First-principles data

Crystal  Space group  System  Theory  Volume per atom [Å^3/atom]  lab value
triclinic Zn2SeTe  P1  -  PET-OMat-S (machine-learned potential)  26.6  -
orthorhombic Ga6SbBi5  Pmm2  +2.4% uniaxial strain along [100]  r2SCAN  31.9  -
RuIrCo2  C2/m  +0.8% uniaxial strain along [010]  PBE  12.7  -
MnGa2PbO6  P-6m2  -  PBEsol  12.1  -
rhombohedral lead metaantimonate (PbSb2O6)  R-3m  -  MACE-MPA-0 (machine-learned potential)  13.6  PbSb2O6 (P-31m): volume 14.49 Å³/atom (diffraction)
niobium (Nb)  -  -  PBE  18.1  volume 18.07 Å³/atom (diffraction)
tetragonal chromium niobate (CrNbO4)  I-4m2  +1% biaxial strain in the (110) plane  SevenNet-l3i5 (machine-learned potential)  12.7  -
triclinic Sn5Si3  P1  -  SevenNet-0 (machine-learned potential)  27.4  -
HfTiS4  P-3m1  +1.2% uniaxial strain along [0001]  PBE+D3(BJ)  20.1  -
tetragonal FePtNi6  P4/mmm  -  RPBE  12.0  -
monoclinic CaBiO3  P2_1/c  -  PBEsol  14.3  -
trigonal GaIn2  P-3m1  -  r2SCAN  23.6  -